DFT results

| Compound | Space group | Case | Functional | Result | lab value |
|---|---|---|---|---|---|
| monoclinic benzene (C6H6) | - | under biaxial strain of -3% in the (001) plane | HSE06+D3 | calculated minimum direct energy gap 5.497 eV; strain energy 0.941 meV/atom; average in-plane normal stress (+ tensile, − compressive) -0.378 GPa | - |
| Ba2Ag4InSi3 | P-4m2 | - | mBEEF | D(E) averaged from about 0.2 eV below to about 0.2 eV above E_F 0.455 states/eV per atom | - |
| tetragonal CaMg2Ag4 | I4/mmm, tetragonal | - | SevenNet-0 (machine-learned potential) | mean atomic volume 21.1 Å³ per atom | - |
| hexagonal Y4InGaN2 | P-6m2, hexagonal | - | r2SCAN | E_form -1.20 eV/atom | - |
| monoclinic Cs2KHS2O8 | C2/m, monoclinic | - | WC | m_e* 0.48 m0 | - |
| cubic barium metastannate | Pm-3m, cubic | under 2 GPa | SCAN | calculated minimum direct energy gap 2.119 eV | BaSnO3 (cubic perovskite, Pm-3m) at ambient pressure: smallest direct gap = 3.1 eV (single crystal, optical transmission) |
| orthorhombic Ti2TaMoS8 | Pmm2, orthorhombic | - | rev-vdW-DF2 | E_form -1.21 eV/atom | - |
| tetragonal NiAuSn | I4/mmm, tetragonal | - | LDA | D(E) averaged from about 0.2 eV below to about 0.2 eV above E_F 0.668 states/eV per atom | - |